DFT results

## HgIr2S4 (Fd-3m)
r2SCAN+rVV10 results
cell volume per atom: 19.0 Å³ per atom

## K8Sr8PbSn7HCl38F (P1)
r²SCAN results
cell volume per atom: 27.1 Å³ per atom

## trigonal Nd4O5Se (P-3m1, #164)
r²SCAN results
cell volume per atom: 17.4 Å³ per atom

## Li7AlNb2O10 (P-1)
PBE0 results
cell volume per atom: 8.8 Å³ per atom

## tetragonal Ti3PtSr4O12 (P4/mmm, #123), without spin polarization
r²SCAN results
cell volume per atom: 12.0 Å³ per atom

## tetragonal Ni2AcB2C (I4/mmm, #139)
r²SCAN results
cell volume per atom: 12.3 Å³ per atom

## CdZn3Se4 (P-43m)
r2SCAN+rVV10 results
cell volume per atom: 23.8 Å³ per atom

## orthorhombic BiNi11Zr36N12 (Pmm2, #25)
r²SCAN results
cell volume per atom: 16.4 Å³ per atom

## orthorhombic Zn3SbTe2 (Cmc2_1, #36)
r²SCAN results
cell volume per atom: 28.3 Å³ per atom

## Li2Zr3Sn3N (P63/mcm)
r²SCAN results
cell volume per atom: 18.6 Å³ per atom

## Ti24Ga6Ge6O (P-62m), no spin
r²SCAN results
cell volume per atom: 15.6 Å³ per atom

## rhombohedral Ni6Re4Nb2P11S2 (R3m, #160)
r²SCAN results
cell volume per atom: 14.2 Å³ per atom

## triclinic FeSrN2 (P-1, #2)
r2SCAN+rVV10 results
cell volume per atom: 14.1 Å³ per atom

## Ba3SnSi3Se (R3c)
r2SCAN+rVV10 results
cell volume per atom: 32.6 Å³ per atom

## monoclinic gadolinium titanium niobate (P2_1/c, #14)
r²SCAN results
cell volume per atom: 13.1 Å³ per atom

## rhombohedral Pb3Ge2Se6 (R-3c, #167)
r²SCAN results
cell volume per atom: 28.8 Å³ per atom

## rhombohedral Sn2In2Te3 (R-3m, #166)
r2SCAN+rVV10 results
cell volume per atom: 31.3 Å³ per atom

## Zr2(CN2)N2 (P-3m1)
HSE results
cell volume per atom: 12.4 Å³ per atom

## YCI (C2/m)
rev-vdW-DF2 results
cell volume per atom: 24.4 Å³ per atom
measured: volume = 24.03 Å³/atom (diffraction)

## tetragonal Ca3CsSiAs (P4/nmm, #129)
r²SCAN results
cell volume per atom: 33.8 Å³ per atom

## KScHf3N5 (R3m)
r²SCAN results
cell volume per atom: 12.9 Å³ per atom

## hexagonal NiCo3 (P6_3/mmc, #194)
r²SCAN results
cell volume per atom: 10.6 Å³ per atom

## monoclinic Ta5N6 (C2/m, #12)
r²SCAN results
cell volume per atom: 11.1 Å³ per atom
measured: Ta5N6 (P63/mcm): volume = 10.92 Å³/atom (diffraction)

## Lu2Co2I (P63/mmc)
r²SCAN results
cell volume per atom: 22.3 Å³ per atom

## orthorhombic Sr8Ag7CuAs8O32 (Cmm2, #35)
r2SCANh results
cell volume per atom: 15.0 Å³ per atom

## tetragonal CdCa3O4 (P4/nmm, #129)
r2SCAN+rVV10 results
cell volume per atom: 13.4 Å³ per atom

## MnMoO4 (Cmcm)
r²SCAN results
cell volume per atom: 13.8 Å³ per atom
measured: MnMoO4 (C2/m): volume = 14.23 Å³/atom (diffraction)

## rhombohedral Ti5NaO4 (R3m, #160)
r2SCAN+rVV10 results
cell volume per atom: 11.4 Å³ per atom

## orthorhombic Ir2MnTh2 (Immm, #71)
r²SCAN results
cell volume per atom: 21.7 Å³ per atom

## monoclinic Mn3Mg10O16 (C2/m, #12)
r2SCAN+U results
cell volume per atom: 10.0 Å³ per atom

## Sc5Hf5C2N8 (Cmmm)
r²SCAN results
cell volume per atom: 11.7 Å³ per atom

## triclinic MoTi7Lu15LiO40 (P1, #1)
r²SCAN results
cell volume per atom: 13.9 Å³ per atom